sodium bifluoride (NaHF$_2$) (R$\bar{3}$m, no. 166) / GGA-PBEsol / lattice constant a 3.487 Å / lattice constant c 13.77 Å; vs measured: a = 3.474, c = 13.75 Å (diffraction)
ordered Ga$_{0.25}$Al$_{0.75}$N (P$\bar{4}$3m, no. 215), C$_{N}$, 1 in 16 / GGA-PBEsol / lattice constant a 4.422 Å / mean distance from the doped site to its 4 nearest neighbours 1.950 Å / change in volume per atom 1.067 %
t-hafnium oxide, Zr$_{Hf}$, 1 in 8 / GGA-PBE / lattice constant a 3.593 Å / lattice constant c 5.235 Å / mean distance from the doped site to its 4 nearest neighbours 2.081 Å / change in volume per atom 0.358 %
MnP-type nickel monosilicide (Pnma, no. 62) / GGA-PBE / lattice constant a 5.157 Å / lattice constant b 3.384 Å / lattice constant c 5.599 Å; vs measured: a = 5.173, b = 3.338, c = 5.605 Å (diffraction, on the paper's own axes)
niobium phosphide (NbP) (I4$_1$md, no. 109), Ti$_{Nb}$, 1 in 18 / r²SCAN / lattice constant a 3.334 Å / lattice constant c 11.45 Å / mean distance from the doped site to its 6 nearest neighbours 2.525 Å / change in volume per atom -0.147 %
ordered Zn$_{0.5}$Hg$_{0.5}$Se$_{0.5}$Te$_{0.5}$ (R3m, no. 160) / GGA-PBE / lattice constant a 4.377 Å / lattice constant c 21.74 Å
MgZnO2 (Pmn21), Al substituting for Mg, under +2% of biaxial strain in the (001) plane ({0001} on the underlying hexagonal axes), 25% Al / GGA-PBEsol / lattice constant a 3.334 Å / lattice constant b 5.719 Å / lattice constant c 5.074 Å / mean distance from the doped site to its 4 nearest neighbours 1.822 Å / change in volume per atom 0.786 %
CoAl$_2$ (P$\bar{3}$m1, no. 164) / GGA-PBE / lattice constant a 2.749 Å / lattice constant c 12.96 Å
Sn3Si2 (R-3m) / GGA-PBEsol / lattice constant a 4.311 Å / lattice constant c 52.96 Å
Sn$_3$N$_2$P$_2$ (P2$_1$/m, no. 11), Se$_{P}$ (5-fold site), 1 in 8 / GGA-PBEsol / lattice constant a 8.244 Å / lattice constant b 3.953 Å / lattice constant c 9.374 Å / mean distance from the doped site to its 5 nearest neighbours 2.812 Å / change in volume per atom 1.963 %
Sc3In2N5 (C2/m) / GGA-PBE / lattice constant a 10.77 Å / lattice constant b 3.255 Å / lattice constant c 7.925 Å / density 5.938 g/cm³ / mean distance to the nearest neighbour 2.257 Å / β of the conventional cell 119.0 °
ordered Sn$_{0.5}$Ge$_{0.5}$Se$_{0.5}$Te$_{0.5}$ (R3m, no. 160) / GGA-PBE / lattice constant a 4.241 Å / lattice constant c 21.70 Å
NaCl-type chromium monocarbide / GGA-PBE / lattice constant a 4.102 Å; vs measured: a = 4.03 Å (NaCl type)
VGe3 (Pm-3n) / GGA-PBE / lattice constant a 5.094 Å
Pt3PdSi4 (Pm), Co substituting for Pt (site 2 of 3), under +1.5% of biaxial strain in the (010) plane (on the ordered crystal's own axes), 16.7% Co / LDA / lattice constant a 5.622 Å / lattice constant b 3.414 Å / lattice constant c 6.016 Å / mean distance from the doped site to its 10 nearest neighbours 2.576 Å / change in volume per atom -2.529 %
V2AlC MAX phase (P63/mmc), N substituting for C, 1 in 8 / r²SCAN / lattice constant a 2.882 Å / lattice constant c 13.10 Å / mean distance from the doped site to its 6 nearest neighbours 1.998 Å / change in volume per atom -0.358 %